Task: estimate the HISS result for CaYC4 (Cmmm) (uniaxially strained by +3% along [001]).
Answer: lowest ω_opt(Γ) (< 0 if imaginary) 100.6 1/cm

Q: What does PBEsol give for Ca2LaTaSe6 (R-3)?
A: The calculated minimum direct band gap is 0.698 eV.

Q: What does r2SCAN give for Na2PtF6 (Fm-3m)?
A: The V/N is 13.3 Å3/atom.

Task: estimate the r2SCAN+rVV10 result for PbZnS2 (Pmn21).
Answer: heat of formation -0.68 eV atom⁻¹

Q: What does PBEsol give for Fr2Au6Se3S (Cm)?
A: The theoretical density is 8.711 g/cm³, the mean nearest-neighbor separation is 2.609 angstrom, the unit cell dimension a is 15.23 angstrom, the b is 6.230 angstrom, the lattice parameter c is 10.77 angstrom and the angle between the a and c axes of the conventional cell is 135.0 deg.

Task: estimate the PET-MAD-S 1.6 (machine-learned potential) result for BaAu2GaIn (F222).
Answer: ω_max(Γ) of the simulation cell 154.5 1/cm

Q: What does HSEsol give for Ga3Al2AsSb4 (Imm2) (uniaxial strain ∥ [010]: +1.5%, transverse dimensions constant)?
A: The calculated minimum direct band gap is 0.808 eV.

Q: What does PBEsol give for Sc5Pd (C2/m)?
A: The lowest ω_opt(Γ) (< 0 if imaginary) is 84.10 1/cm.

Q: What does r2SCAN give for Sc2SnTe (R3m)?
A: The basal-plane resistivity scaling figure of merit (ρ0λ) is 57.37 10⁻¹⁶ Ω m² and the ρ0λ along c is 51.68 10⁻¹⁶ Ω m².

Q: What does r2SCAN+D3(BJ) give for P2Te5 (C2/m)?
A: The electronic density of states near the Fermi level (within about 0.2 eV) is 0.080 states/eV per atom.

Task: estimate the RS-DDH result for zinc blende CdTe.
Answer: calculated minimum direct band gap 1.480 eV
As measured, it has a band gap of 1.44 eV (cubic, direct).

Q: What does HSE06 give for SrNiAgZn (R3m)?
A: The calculated bandgap energy is 0.00 eV.

Task: estimate the PET-OMat-S (machine-learned potential) result for Rh2Ga2Sn (P-3m1).
Answer: V/N 17.6 Å3/atom

Q: What does r2SCAN give for zinc blende BeSe ((110)-plane biaxial strain: +1.6%, cell clamped out of plane)?
A: The calculated bandgap energy is 3.10 eV.
As measured, unstrained BeSe (adamantine, F-43m) has a band gap of 4.3 eV (300 K).

Q: What does SevenNet-l3i5 (machine-learned potential) give for CuAl2-type Ta2Ni (I4/mcm)?
A: The lowest ω_opt(Γ) (< 0 if imaginary) is 84.29 1/cm.

Task: estimate the r2SCAN result for Sc2N (R-3m).
Answer: heat of formation -1.42 eV atom⁻¹

Q: What does HSEsol give for LaCuO3 (R-3c)?
A: The V/N is 11.1 Å3/atom.
When it is measured, the volume is 11.54 Å³/atom (diffraction).

Q: What does PBEsol give for Cd5HgS4Te2 (P1)?
A: The calculated bandgap energy is 0.23 eV.

Task: estimate the PBEsol result for Be2Si2PBi3 (C2).
Answer: V/N 23.7 Å3/atom

Q: What does PBEsol give for BaPdO3 (C2/m)?
A: The lowest ω_opt(Γ) (< 0 if imaginary) is 53.89 1/cm.

Task: estimate the PET-OMat-S (machine-learned potential) result for monoclinic Cu2GeS3 (Cc) ((001)-plane biaxial strain: +1.5%, cell clamped out of plane).
Answer: lowest ω_opt(Γ) (< 0 if imaginary) 60.13 1/cm

Task: estimate the PBEsol result for MoNb4N5 (P-6m2).
Answer: lowest ω_opt(Γ) (< 0 if imaginary) 111.6 1/cm, phonon contribution to the basal-plane electrical resistivity at 300 K 39.44 μΩ cm, phonon-induced electrical resistivity in the c direction at 300 K 54.73 μΩ cm, electron-phonon coupling parameter 0.518 and average distance an electron travels between collisions at 300 K 9.007 nm

Task: estimate the r2SCAN+D3(BJ) result for TaF4 (I4/mmm) (-3% biaxial strain in the (001) plane).
Answer: electronic density of states near the Fermi level (within about 0.2 eV) 0.510 states/eV per atom, strain energy 27.40 meV atom⁻¹ and mean in-plane stress σ∥ (positive = tensile) -11.99 GPa

Q: What does HSE06 give for TaNbMo8 (Cmmm) (+2% biaxial strain in the (001) plane) (remark: doubtful)?
A: The electronic density of states near the Fermi level (within about 0.2 eV) is 0.364 states/eV per atom and the strain energy is 15.97 meV atom⁻¹.